r2SCAN predicts that K₂LiScBr₆ (I4/m) has a heat of formation of -2.06 eV/atom.
MS0 predicts that Ga₂As₂Se₃Te₃ (P2/m) (-1% [010] uniaxial strain) has a calculated VBM–CBM gap of 0.00 eV.
WC predicts that grattarolaite (Fe₃PO₇) (remark: not the ground state) has a maximum local spin moment of 4.099 μB. Measurements on Fe3PO7 (R3m) find an ordered moment of 4.3 μB (rhombohedral, non-centrosymmetric, powder, for Fe).
r2SCAN+D3(BJ) predicts that orpiment (arsenious sulfide) (+2% equibiaxial strain in (010)) has a unit-cell parameter a of 4.366 angstrom, a b-axis lattice constant of 9.517 angstrom, a cell parameter along the c axis of 12.42 angstrom, a density ρ of 3.373 g/cc, a mean nearest-neighbour distance of 2.272 angstrom and a smallest first-neighbour distance of sulfur of 2.255 angstrom. In the lab, As2S3 (monoclinic alpha (orpiment), P21/c) shows a = 4.263, b = 9.606, c = 12.184 Å (300 K, P21/c setting, synchrotron powder XRD, on the paper's own axes). In the lab, unstrained As2S3 (monoclinic, P21/c) shows a density of 3.43 g/cm³.